{"compound": "NaCl-type hafnium monocarbide", "lab value": "shear modulus 186 GPa (average shear modulus), Young's modulus 462 GPa (polycrystal, 298 K, C/Hf 0.967, adjusted to zero porosity), C11 500 GPa (B1 NaCl, 298 K), C12 114 GPa (B1 NaCl, 298 K), C44 180 GPa, Poisson's ratio 0.17 (298 K, approximate value)", "method": "SevenNet-0 (machine-learned potential)", "Voigt–Reuss–Hill shear modulus [GPa]": 151.9, "Hill-averaged Young's modulus [GPa]": 380.6, "elastic stiffness c11 [GPa]": 540.9, "elastic stiffness c12 [GPa]": 114.6, "elastic stiffness c44 [GPa]": 120.8, "Poisson's ratio (Voigt–Reuss–Hill average)": 0.253}
{"compound": "germanium oxide", "space_group": "Pa-3, cubic", "system": "lattice parameters set to RuO2 values", "lab value": "GeO2 (rutile type, P42/mnm): bulk modulus 265 GPa (K' fixed at 4, high-pressure X-ray diffraction)", "method": "r²SCAN", "compression modulus [GPa]": 176}
{"compound": "MoWTe4", "system": "2D sheet", "method": "PBEsol", "calculated direct gap E_g,dir [eV]": 1.070}
{"compound": "Sr3Ba3Cs2", "space_group": "R3m, rhombohedral", "system": "uniaxially strained by -1% along [0001]", "method": "PBE", "⟨ε_⊥⟩ [%]": 0.092}
{"compound": "B2NP", "space_group": "Cm, monoclinic", "system": "uniaxially strained by -1.2% along [001]", "method": "PBE+D3(BJ)", "longest N bond length in the first coordination shell [Å]": 1.533, "⟨ε_⊥⟩ [%]": 0.277}
{"compound": "CuCaP", "space_group": "P63/mmc, hexagonal", "system": "uniaxially strained by -3% along [0001]", "method": "PBEsol", "remark": "without LO-TO splitting", "highest-frequency Γ mode without LO–TO splitting [cm-1]": 310}
{"compound": "AlCuI4", "system": "2D sheet, -0.5% equibiaxial in-plane strain", "method": "PBE", "strain energy per atom [meV per atom]": 0.332, "average in-plane stress (tensile positive) [N/m]": -0.216}
{"compound": "ilmenite cadmium metastannate", "system": "uniaxially strained by +3% along [0001]", "method": "PET-OMat-S (machine-learned potential)", "average volume per atom [Å³ per atom]": 13.8}